Simulation summary

compound, symmetry, system, theory, remark, result, measured
CsAlSiO4, P1, -, PBEsol, -, calculated density 3.676 g/cm3; average distance from each atom to its closest neighbor 1.833 Å; a-axis length 5.413 Å; lattice constant b 9.036 Å; lattice parameter c 9.308 Å, -
ScMg2TaS6, Fm-3m, -, PBEsol, -, calculated density 3.496 g/cm3; average distance from each atom to its closest neighbor 2.584 Å; a-axis length 9.609 Å; ⟨d⟩ from the Mg site to its 12 NNs 3.397 Å, -
Na2KTe3, P-62m, -, PBE, -, calculated density 3.557 g/cm3; average distance from each atom to its closest neighbor 3.211 Å; a-axis length 8.978 Å; lattice parameter c 6.259 Å; mean first-shell distance ⟨R⟩ for the Te site 3.071 Å, -
nickel monoboride, Pnma, -, r2SCAN, -, calculated density 7.283 g/cm3; average distance from each atom to its closest neighbor 1.946 Å; a-axis length 5.451 Å; lattice constant b 2.958 Å; lattice parameter c 3.931 Å; ⟨d⟩ from the Ni site to its 7 NNs 2.141 Å, "NiB (CrB type, Cmcm): density 7.13 g/cm³"
AlGa2N3, P3m1, -, r2SCAN, -, calculated density 5.202 g/cm3; average distance from each atom to its closest neighbor 1.917 Å; a-axis length 3.153 Å; lattice parameter c 7.727 Å; ⟨d⟩ from the N site to its 4 NNs 1.932 Å, -
zinc tungstate, I4_1/a, -, rVV10, doubtful, calculated density 7.425 g/cm3; lattice parameter c 11.84 Å, ZnWO4 (P2/c): density 7.87 g/cm³
LiCaBr3, Pm-3m, -, r2SCAN, -, calculated density 2.654 g/cm3; average distance from each atom to its closest neighbor 3.054 Å; a-axis length 5.640 Å; ⟨d⟩ from the Li site to its 12 NNs 3.988 Å, -
Pb3ZrNb2O9, Pmm2, -, PBE, -, calculated density 8.193 g/cm3; average distance from each atom to its closest neighbor 2.158 Å; a-axis length 4.116 Å; lattice constant b 12.43 Å; lattice parameter c 4.132 Å; ⟨d⟩ from the Nb site to its 5 NNs 2.050 Å, -
titanium nitride fluoride, F-43m, -, PBEsol, -, calculated density 4.638 g/cm3; average distance from each atom to its closest neighbor 2.111 Å; a-axis length 4.875 Å; ⟨d⟩ from the Ti site to its 8 NNs 2.111 Å, -
antifluorite Na2S, Fm-3m, +0.8% biaxial strain in the (001) plane, PBE, -, calculated density 1.815 g/cm3; average distance from each atom to its closest neighbor 2.852 Å; shortest Na–neighbor distance in the first coordination shell 2.852 Å; distance from sodium to the furthest atom in its first coordination sphere 2.852 Å; (001) out-of-plane strain -0.453 %, "unstrained Na2S (C1, Fm-3m): density 1.856 g/cm³"
NbN, Fm-3m, -, r2SCAN, -, calculated density 8.273 g/cm3; average distance from each atom to its closest neighbor 2.206 Å; a-axis length 4.411 Å; shortest Nb–X distance (X any atom) 2.206 Å, "density 8.4 g/cm³ (fcc, 298 K), a = 4.42 Å (rock salt)"
Si8Ge7C, F-43m, -1% biaxial strain in the (001) plane, PBEsol, -, calculated density 3.952 g/cm3; average distance from each atom to its closest neighbor 2.254 Å; shortest Ge–neighbor distance in the first coordination shell 2.340 Å; distance from germanium to the furthest atom in its first coordination sphere 2.430 Å; (001) out-of-plane strain 0.848 %, -
BaSrHf2O6, P4/nbm, -, PBE, -, calculated density 7.831 g/cm3; average distance from each atom to its closest neighbor 2.216 Å; a-axis length 5.861 Å; lattice parameter c 8.369 Å, -
La2FeO4, I4/mmm, -, PBEsol, -, calculated density 7.201 g/cm3; average distance from each atom to its closest neighbor 2.134 Å; a-axis length 3.777 Å; lattice parameter c 12.86 Å; ⟨d⟩ from the Fe site to its 4 NNs 1.888 Å, -
wurtzite cadmium selenide, -, -, PBEsol, -, calculated density 5.624 g/cm3; average distance from each atom to its closest neighbor 2.636 Å; a-axis length 4.309 Å; lattice parameter c 7.030 Å; ⟨d⟩ from the Se site to its 4 NNs 2.638 Å, "density 5.74 g/cm³ (300 K), a = 6.05 Å"
GeNb3C3Sn, Pm, -, PBEsol, -, calculated density 6.265 g/cm3; average distance from each atom to its closest neighbor 2.139 Å; a-axis length 5.858 Å; lattice constant b 3.476 Å; lattice parameter c 6.937 Å; conventional unit cell angle β 108.3 °, -
CdZnS2, P3m1, -, PBEsol, -, calculated density 4.580 g/cm3; average distance from each atom to its closest neighbor 2.373 Å; a-axis length 3.938 Å; lattice parameter c 6.532 Å; ⟨d⟩ from the S site to its 4 NNs 2.427 Å, -
PbZnS2, P6_3mc, -, rVV10, -, calculated density 5.630 g/cm3; average distance from each atom to its closest neighbor 2.486 Å; a-axis length 3.934 Å; lattice parameter c 14.82 Å; mean first-shell distance ⟨R⟩ for the S site 2.399 Å, -
YSc2In2N5, Cmcm, -, r2SCAN, -, calculated density 6.272 g/cm3; average distance from each atom to its closest neighbor 2.284 Å; a-axis length 4.667 Å; lattice constant b 23.24 Å; lattice parameter c 4.672 Å, -
TaNbO5, P1, P1 order with 33% unlike pairs, PBE, "doubtful: the cells may differ in a second way, such as a distortion that only some of them made, so their differences needn't come from the stated change", calculated density 5.911 g/cm3; average distance from each atom to its closest neighbor 1.876 Å, -
InGaNSb, Pmm2, -, PBEsol, -, calculated density 6.405 g/cm3; average distance from each atom to its closest neighbor 2.207 Å; a-axis length 3.248 Å; lattice constant b 4.249 Å; lattice parameter c 6.019 Å; ⟨d⟩ from the N site to its 4 NNs 2.110 Å, -
Ti2N2Se, Cmc21, -, PBEsol, -, calculated density 3.698 g/cm3; average distance from each atom to its closest neighbor 1.994 Å; a-axis length 11.62 Å; lattice constant b 5.898 Å; lattice parameter c 5.310 Å; ⟨d⟩ from the Se site to its 2 NNs 2.418 Å, -
PtAgRh3, R3m, -, PBE, -, calculated density 13.49 g/cm3; average distance from each atom to its closest neighbor 2.712 Å; a-axis length 2.764 Å; lattice parameter c 34.14 Å; ⟨d⟩ from the Rh site to its 12 NNs 2.762 Å, -
diopside (CaMgSi2O6), C2/c, -, LDA, -, calculated density 3.380 g/cm3; average distance from each atom to its closest neighbor 1.725 Å; a-axis length 9.674 Å; lattice constant b 8.769 Å; lattice parameter c 5.211 Å; conventional unit cell angle β 105.7 °, "density 3.29 g/cm³ (diopside, typical natural mineral), a = 9.747, b = 8.932, c = 5.249 Å (powder XRD, on the paper's own axes)"